Simulation summary

AlCuVZn (P4mm, no. 99) by r2SCAN -> ωp 3.94 eV, rms band velocity at the Fermi level 5.44 ×10⁵ m/s, bulk resistivity × electron mean free path 17.7 ×10⁻¹⁶ Ω m², min. plasma freq. 3.38 eV, maximum plasma frequency 4.20 eV, product of resistivity and electron mean free path along the most favourable axis 15.2 ×10⁻¹⁶ Ω m²
Fe6Ge2B (P-62m) by r2SCAN -> ωp 3.19 eV, rms band velocity at the Fermi level 2.82 ×10⁵ m/s, bulk resistivity × electron mean free path 20.0 ×10⁻¹⁶ Ω m², min. plasma freq. 2.94 eV, maximum plasma frequency 3.30 eV, product of resistivity and electron mean free path along the most favourable axis 19.9 ×10⁻¹⁶ Ω m²
MnNi4Ir (Cmmm) by r2SCAN -> ωp 4.54 eV, rms band velocity at the Fermi level 3.50 ×10⁵ m/s, bulk resistivity × electron mean free path 10.0 ×10⁻¹⁶ Ω m², min. plasma freq. 4.02 eV, maximum plasma frequency 5.12 eV, product of resistivity and electron mean free path along the most favourable axis 8.14 ×10⁻¹⁶ Ω m²
AsBa2Rh (Amm2, no. 38) by r2SCAN+rVV10 -> ωp 1.43 eV, rms band velocity at the Fermi level 3.83 ×10⁵ m/s, bulk resistivity × electron mean free path 101 ×10⁻¹⁶ Ω m², min. plasma freq. 0.86 eV, maximum plasma frequency 2.12 eV, product of resistivity and electron mean free path along the most favourable axis 52.7 ×10⁻¹⁶ Ω m²
Ta2NbSb (P42/mmc) by r2SCAN -> ωp 2.46 eV, rms band velocity at the Fermi level 3.78 ×10⁵ m/s, bulk resistivity × electron mean free path 32.1 ×10⁻¹⁶ Ω m², min. plasma freq. 2.45 eV, maximum plasma frequency 2.47 eV, product of resistivity and electron mean free path along the most favourable axis 31.1 ×10⁻¹⁶ Ω m²
AuCa2Pd3Si4 (P-4m2, no. 115) by r2SCAN -> ωp 4.86 eV, rms band velocity at the Fermi level 5.98 ×10⁵ m/s, bulk resistivity × electron mean free path 13.3 ×10⁻¹⁶ Ω m², min. plasma freq. 4.74 eV, maximum plasma frequency 4.91 eV, product of resistivity and electron mean free path along the most favourable axis 12.6 ×10⁻¹⁶ Ω m²
Sr2Ir3Sn5 (Ibam) by r2SCAN -> ωp 2.40 eV, rms band velocity at the Fermi level 3.50 ×10⁵ m/s, bulk resistivity × electron mean free path 32.5 ×10⁻¹⁶ Ω m², min. plasma freq. 2.09 eV, maximum plasma frequency 2.56 eV, product of resistivity and electron mean free path along the most favourable axis 28.5 ×10⁻¹⁶ Ω m²
BaMgPdGe2 (I-4m2) by r2SCAN -> ωp 4.35 eV, rms band velocity at the Fermi level 6.55 ×10⁵ m/s, bulk resistivity × electron mean free path 17.5 ×10⁻¹⁶ Ω m², min. plasma freq. 4.25 eV, maximum plasma frequency 4.55 eV, product of resistivity and electron mean free path along the most favourable axis 16.4 ×10⁻¹⁶ Ω m²
Au2Ba6PdRh (R3, no. 146) by r2SCAN -> ωp 1.95 eV, rms band velocity at the Fermi level 2.84 ×10⁵ m/s, bulk resistivity × electron mean free path 40.6 ×10⁻¹⁶ Ω m², min. plasma freq. 1.88 eV, maximum plasma frequency 2.09 eV, product of resistivity and electron mean free path along the most favourable axis 38.8 ×10⁻¹⁶ Ω m²
Au7Cu3Pd (P3m1, no. 156) by r2SCAN -> ωp 6.51 eV, rms band velocity at the Fermi level 9.20 ×10⁵ m/s, bulk resistivity × electron mean free path 11.4 ×10⁻¹⁶ Ω m², min. plasma freq. 5.30 eV, maximum plasma frequency 7.03 eV, product of resistivity and electron mean free path along the most favourable axis 9.96 ×10⁻¹⁶ Ω m²
CMg23Pr6 (Fm-3m, no. 225) by r2SCAN -> ωp 1.69 eV, rms band velocity at the Fermi level 2.06 ×10⁵ m/s, bulk resistivity × electron mean free path 40.7 ×10⁻¹⁶ Ω m²
Au5In (Cmmm, no. 65) by r2SCAN -> ωp 7.80 eV, rms band velocity at the Fermi level 12.1 ×10⁵ m/s, bulk resistivity × electron mean free path 10.1 ×10⁻¹⁶ Ω m², min. plasma freq. 7.40 eV, maximum plasma frequency 8.12 eV, product of resistivity and electron mean free path along the most favourable axis 9.18 ×10⁻¹⁶ Ω m²
AgAu12Al6 (R-3) by r2SCAN -> ωp 4.64 eV, rms band velocity at the Fermi level 7.14 ×10⁵ m/s, bulk resistivity × electron mean free path 17.4 ×10⁻¹⁶ Ω m², min. plasma freq. 4.57 eV, maximum plasma frequency 4.76 eV, product of resistivity and electron mean free path along the most favourable axis 16.1 ×10⁻¹⁶ Ω m²
MnP-type cobalt monoarsenide by r2SCAN -> ωp 3.88 eV, rms band velocity at the Fermi level 4.66 ×10⁵ m/s, bulk resistivity × electron mean free path 15.9 ×10⁻¹⁶ Ω m², min. plasma freq. 3.38 eV, maximum plasma frequency 4.38 eV, product of resistivity and electron mean free path along the most favourable axis 12.3 ×10⁻¹⁶ Ω m²
Ag2Ca3Ga7 (R-3m, no. 166) by r2SCAN -> ωp 5.47 eV, rms band velocity at the Fermi level 7.91 ×10⁵ m/s, bulk resistivity × electron mean free path 13.9 ×10⁻¹⁶ Ω m², min. plasma freq. 4.15 eV, maximum plasma frequency 6.02 eV, product of resistivity and electron mean free path along the most favourable axis 11.9 ×10⁻¹⁶ Ω m²
As3C3Ti4Zr2 (C2/c, no. 15) by r2SCAN -> ωp 3.45 eV, rms band velocity at the Fermi level 3.01 ×10⁵ m/s, bulk resistivity × electron mean free path 13.7 ×10⁻¹⁶ Ω m², min. plasma freq. 3.13 eV, maximum plasma frequency 3.61 eV, product of resistivity and electron mean free path along the most favourable axis 13.1 ×10⁻¹⁶ Ω m²
Ba2CmReO6 (Fm-3m) by r2SCAN -> ωp 1.90 eV, rms band velocity at the Fermi level 2.39 ×10⁵ m/s, bulk resistivity × electron mean free path 33.7 ×10⁻¹⁶ Ω m², spin polarization P of the electric current -100 %
Ag2Ba3Ga9 (Immm, no. 71) by r2SCAN -> ωp 3.21 eV, rms band velocity at the Fermi level 5.48 ×10⁵ m/s, bulk resistivity × electron mean free path 27.5 ×10⁻¹⁶ Ω m², min. plasma freq. 2.79 eV, maximum plasma frequency 3.44 eV, product of resistivity and electron mean free path along the most favourable axis 23.9 ×10⁻¹⁶ Ω m²
AcLaSn6 (P4/mmm, no. 123) by r2SCAN -> ωp 6.64 eV, rms band velocity at the Fermi level 8.92 ×10⁵ m/s, bulk resistivity × electron mean free path 11.0 ×10⁻¹⁶ Ω m², min. plasma freq. 6.53 eV, maximum plasma frequency 6.86 eV, product of resistivity and electron mean free path along the most favourable axis 10.5 ×10⁻¹⁶ Ω m²
MgO12Sr4Ti3 (Im-3m, no. 229) by r2SCAN -> ωp 2.04 eV, rms band velocity at the Fermi level 2.42 ×10⁵ m/s, bulk resistivity × electron mean free path 30.5 ×10⁻¹⁶ Ω m², spin polarization P of the electric current -100 %
Ba3La3MgSe8 (R-3m, no. 166) by r2SCAN+rVV10 -> ωp 2.03 eV, rms band velocity at the Fermi level 4.38 ×10⁵ m/s, bulk resistivity × electron mean free path 52.3 ×10⁻¹⁶ Ω m², min. plasma freq. 2.02 eV, maximum plasma frequency 2.06 eV, product of resistivity and electron mean free path along the most favourable axis 50.6 ×10⁻¹⁶ Ω m²
FeScZr2 (Pnma, no. 62) by r2SCAN -> ωp 1.58 eV, rms band velocity at the Fermi level 1.35 ×10⁵ m/s, bulk resistivity × electron mean free path 29.0 ×10⁻¹⁶ Ω m², min. plasma freq. 1.37 eV, maximum plasma frequency 1.71 eV, product of resistivity and electron mean free path along the most favourable axis 25.3 ×10⁻¹⁶ Ω m²
HfN (hafnium(III) nitride) (P6_3/mmc, no. 194) by r2SCAN -> ωp 5.46 eV, rms band velocity at the Fermi level 7.67 ×10⁵ m/s, bulk resistivity × electron mean free path 12.9 ×10⁻¹⁶ Ω m², min. plasma freq. 3.72 eV, maximum plasma frequency 7.87 eV, product of resistivity and electron mean free path along the most favourable axis 6.11 ×10⁻¹⁶ Ω m²; vs experiment: HfN (Fm-3m): plasma energy = 8.09 eV (film, 295 K, Drude-Lorentz fit to published optical spectra)
AlMg2Zn3 (R-3m, no. 166) by r2SCAN -> ωp 6.74 eV, rms band velocity at the Fermi level 9.49 ×10⁵ m/s, bulk resistivity × electron mean free path 11.0 ×10⁻¹⁶ Ω m², min. plasma freq. 6.63 eV, maximum plasma frequency 6.79 eV, product of resistivity and electron mean free path along the most favourable axis 11.0 ×10⁻¹⁶ Ω m²
Cr2S9V4 (C2/c, no. 15) by r2SCAN -> ωp 0.60 eV, rms band velocity at the Fermi level 0.78 ×10⁵ m/s, bulk resistivity × electron mean free path 115 ×10⁻¹⁶ Ω m², min. plasma freq. 0.52 eV, maximum plasma frequency 0.65 eV, product of resistivity and electron mean free path along the most favourable axis 97.9 ×10⁻¹⁶ Ω m²
Sc2V4Al3C3 (C2/c) by r2SCAN -> ωp 2.06 eV, rms band velocity at the Fermi level 1.87 ×10⁵ m/s, bulk resistivity × electron mean free path 23.2 ×10⁻¹⁶ Ω m², min. plasma freq. 1.85 eV, maximum plasma frequency 2.35 eV, product of resistivity and electron mean free path along the most favourable axis 18.8 ×10⁻¹⁶ Ω m²
CNSbZr3 (P-3m1, no. 164) by r2SCAN -> ωp 4.26 eV, rms band velocity at the Fermi level 4.62 ×10⁵ m/s, bulk resistivity × electron mean free path 13.8 ×10⁻¹⁶ Ω m², min. plasma freq. 3.75 eV, maximum plasma frequency 4.49 eV, product of resistivity and electron mean free path along the most favourable axis 12.6 ×10⁻¹⁶ Ω m²
Ag3Au4Mg2 (C2/m, no. 12) by r2SCAN -> ωp 7.14 eV, rms band velocity at the Fermi level 11.9 ×10⁵ m/s, bulk resistivity × electron mean free path 11.8 ×10⁻¹⁶ Ω m², min. plasma freq. 6.88 eV, maximum plasma frequency 7.51 eV, product of resistivity and electron mean free path along the most favourable axis 10.7 ×10⁻¹⁶ Ω m²
Sr3Pd20Ge6 (Fm-3m) by r2SCAN -> ωp 3.10 eV, rms band velocity at the Fermi level 4.28 ×10⁵ m/s, bulk resistivity × electron mean free path 23.2 ×10⁻¹⁶ Ω m²
As2ScY (P4/mmm, no. 123) by r2SCAN -> ωp 1.93 eV, rms band velocity at the Fermi level 5.91 ×10⁵ m/s, bulk resistivity × electron mean free path 81.5 ×10⁻¹⁶ Ω m², min. plasma freq. 1.83 eV, maximum plasma frequency 2.11 eV, product of resistivity and electron mean free path along the most favourable axis 70.1 ×10⁻¹⁶ Ω m²
Cu7GeZn4 (P-1, no. 2) by r2SCAN -> ωp 7.34 eV, rms band velocity at the Fermi level 10.3 ×10⁵ m/s, bulk resistivity × electron mean free path 9.78 ×10⁻¹⁶ Ω m², min. plasma freq. 6.76 eV, maximum plasma frequency 7.92 eV, product of resistivity and electron mean free path along the most favourable axis 8.67 ×10⁻¹⁶ Ω m²
CaGa2Pd4Zn (R-3m, no. 166) by r2SCAN -> ωp 5.66 eV, rms band velocity at the Fermi level 7.54 ×10⁵ m/s, bulk resistivity × electron mean free path 12.4 ×10⁻¹⁶ Ω m², min. plasma freq. 4.49 eV, maximum plasma frequency 6.17 eV, product of resistivity and electron mean free path along the most favourable axis 10.5 ×10⁻¹⁶ Ω m²